compound	space group	theory	birefringence Δn	refractive index	measured
rhombohedral Bi2SnTe4	R-3m	r2SCAN, of the electrons alone, at long wavelengths	0.976	5.427	-
NaBBr4	I-42m	r2SCAN, of the electrons alone, at long wavelengths	0.011	1.745	-
orthorhombic ZrOF2·2H2O	Pnnm	r2SCAN, of the electrons alone, at long wavelengths	0.346	1.646	-
rhombohedral CsPbF3	-	HSE06, of the electrons alone, at long wavelengths	0.003	1.618	CsPbF3 (Pm-3m): refractive index = 1.599 (powder, at 589 nm, grain immersion)
SnS	I41/amd	r2SCAN, of the electrons alone, at long wavelengths	0.879	4.080	SnS (orthorhombic): refractive index = 3.6 (single crystal, infrared, extrapolated to zero wavelength, excluding lattice and free-carrier parts, infrared reflection)
tetragonal KF3	I4/mcm	r2SCAN, of the electrons alone	0.360	1.579	-
cubic perovskite CsMgF3	-	HSE06, of the electrons alone, at long wavelengths	0.000	1.520	-
tetragonal NaInCl2	P4/mmm	r2SCAN, of the electrons alone, at long wavelengths	0.036	2.128	-
tetragonal GaAlAs2	P-4m2	r2SCAN, of the electrons alone, at long wavelengths	0.014	3.103	-
orthorhombic SiOS	Cmc21	r2SCAN, of the electrons alone	0.368	1.852	-
tetragonal Li6ZnO4	P42/nmc	r2SCAN, of the electrons alone, at long wavelengths	0.038	1.725	-
orthorhombic LiBiNb2O7	Aem2	HSE06, of the electrons alone, at long wavelengths	0.259	2.056	-
Bi(BF4)F2	P1	r2SCAN, of the electrons alone, at long wavelengths	0.106	1.600	-
trigonal Sn2TeBr2	P-3m1	r2SCAN, of the electrons alone, at long wavelengths	0.904	3.086	-
rhombohedral Cs4MgGe3Cl12	R3m	r2SCAN, of the electrons alone, at long wavelengths	0.020	1.929	-
monoclinic Rb3GeS3	C2/m	r2SCAN, of the electrons alone, at long wavelengths	0.030	1.898	-
tetragonal Ra2SrCl6	I4/mmm	r2SCAN, of the electrons alone	0.007	1.665	-
rhombohedral Li2Si4O9	R-3	r2SCAN, of the electrons alone, at long wavelengths	0.028	1.471	-
monoclinic As2Se3	-	r2SCAN, of the electrons alone, at long wavelengths	0.717	3.011	refractive index = 3.24 (monoclinic, single crystal, at 632 nm, principal index n1, larger of two listed)
monoclinic Bi4Re2O13	Pc	r2SCAN, of the electrons alone, at long wavelengths	0.044	2.040	-
trigonal Ba2LaN2Cl	P-3m1	r2SCAN, of the electrons alone, at long wavelengths	0.219	2.447	-
tetragonal Cs2NaBiBr6	I4/m	r2SCAN, of the electrons alone	0.007	1.834	-
tetragonal LiSrN	P42/mmc	r2SCAN, of the electrons alone, at long wavelengths	0.226	2.416	-
orthorhombic NaBi(IO3)4	P21212	r2SCAN, of the electrons alone, at long wavelengths	0.061	2.134	-
rhombohedral LiLuTe2	R-3m	r2SCAN, of the electrons alone, at long wavelengths	0.278	2.746	-
needle-like SrHfSe3	Pnma	r2SCAN, of the electrons alone, at long wavelengths	0.308	2.782	-
GeBrCl	Pnma	r2SCAN, of the electrons alone, at long wavelengths	0.340	2.172	-
monoclinic SbBr2F	Cm	r2SCAN, of the electrons alone	0.306	1.950	-
KAcO2	R-3m	r2SCAN, of the electrons alone, at long wavelengths	0.167	1.839	-
monoclinic Zn2(TeO3)Cl2	P21/m	r2SCAN, of the electrons alone, at long wavelengths	0.152	1.956	-
monoclinic VO2(OH)	C2	r2SCAN, of the electrons alone, at long wavelengths	0.625	2.344	-
CsLaO2	P63/mmc	HSE06, of the electrons alone, at long wavelengths	0.072	1.911	-